Calculated properties

ZrTiN (Pmn2_1) was studied in RPBE (remark: doubtful: it includes the strain energy of another functional's geometry), where its formation enthalpy equals -1.12 eV/atom.
Within DFT (PBEsol), Ti8C5 (R-3m) (remark: doubtful: it includes the strain energy of another functional's geometry) is found to have a formation enthalpy of -0.79 eV/atom.
As measured, Mn4N (Pm-3m) has a formation enthalpy of -130.5 kJ/mol (298 K, nonstoichiometric compound). ε-tetramanganese nitride was studied in PET-OMat-S (machine-learned potential), where its formation enthalpy equals -0.23 eV/atom.
Sc2GaAlO6 (R3) was studied in SevenNet-0+D3(BJ) (machine-learned potential), where its formation enthalpy equals -3.05 eV/atom.
Within DFT-LDA, Sr2ZrSnO6 (P4/mmm) is found to have a formation enthalpy of -3.15 eV/atom.
Within DFT (PBE), PbSnCSe (P3m1) (remark: doubtful: it includes the strain energy of another functional's geometry) is found to have a formation enthalpy of 0.51 eV/atom.
Within PET-OMat-S+D3(BJ) (machine-learned potential), In4PAs3 (R3m) is found to have a formation enthalpy of -0.17 eV/atom.
PbZnSSe (Pmm2) was studied in DFT (PBE), where its formation enthalpy equals -0.47 eV/atom.
Within r2SCAN meta-GGA, NbGeSiO6 (P2) is found to have a formation enthalpy of -2.34 eV/atom.
Within DFT (PBE), CrGeSeTe (R3m) is found to have a formation enthalpy of -0.19 eV/atom.
Within DFT (PBE), ZrTi3O8 (Cmmm) is found to have a formation enthalpy of -3.09 eV/atom.
Within DFT-LDA, Na2CuClBr2 (P3m1) is found to have a formation enthalpy of -1.38 eV/atom.
Rb4LiF5 (R-3m) was studied in DFT (PBEsol), where its formation enthalpy equals -2.62 eV/atom.
Experimentally, Ni2In3 (P-3m1) has a formation enthalpy of -104 kJ/mol (at 298 K). Within DFT-LDA, Ni2In3 (P-3m1) is found to have a formation enthalpy of -0.20 eV/atom.
Sn2Ge2Se2TeS (Pm) was studied in rVV10, where its formation enthalpy equals -0.32 eV/atom.
SrTaSbO6 (F-43m) was studied in LAK, where its formation enthalpy equals -2.71 eV/atom.
HfTaC2 (R-3m) was studied in DFT (PBEsol), where its formation enthalpy equals -0.89 eV/atom.
Within revPBE, Hf2TiC3 (P-3m1) (remark: doubtful: it includes the strain energy of another functional's geometry) is found to have a formation enthalpy of -0.93 eV/atom.
Within DFT (PBE), Tl2CO (P3m1) is found to have a formation enthalpy of 0.56 eV/atom.
Within DFT (PBE), lead zirconate titanate 50/50 (Pb2ZrTiO6) (Amm2) is found to have a formation enthalpy of -2.41 eV/atom.
Within DFT (PBE), Cr3PtN (Pm-3m) (spins ferromagnetic) is found to have a formation enthalpy of -0.31 eV/atom.
Si5C3Ge2 (R3m) was studied in TPSS (remark: doubtful: it includes the strain energy of another functional's geometry), where its formation enthalpy equals 0.06 eV/atom.
Within PBE+D3(BJ), Ag2HOI (Pnma) (remark: doubtful: it includes the strain energy of another functional's geometry) is found to have a formation enthalpy of -0.39 eV/atom.
GeSnO2 (P4mm) was studied in r2SCAN meta-GGA (remark: doubtful: it includes the strain energy of another functional's geometry), where its formation enthalpy equals -1.20 eV/atom.